Simulation summary

As measured, unstrained LaCuOSe (P4/nmm) has a band gap of 2.8 eV (powder, diffuse reflectance absorption edge). Calculations on tetragonal LaCuOSe (P4/nmm) (biaxially strained by +3% in the (001) plane) with GW (G0W0 from PBE) yield a theoretical band gap of 2.3 eV.
Experiment gives ZrSe2 (P-3m1) a band gap of 1.18 eV. Calculations on monoclinic ZrSe<sub>2</sub> (P2<sub>1</sub>/c) with HSE06@PBE yield a theoretical band gap of 1.0 eV.
With r2SCAN meta-GGA, we obtain for tetragonal Au<sub>4</sub>NBr (I-4m2) (at the lattice parameters of Au<sub>4</sub>NCl) a mean distance to the nearest neighbour of 2.207 Å and a mean distance from the Br site to its 4 nearest neighbours of 2.770 Å.
Calculations on rhombohedral ScBiGa<sub>2</sub>O<sub>6</sub> (R3) with BLYP yield an elastic Debye temperature of 379.8 K.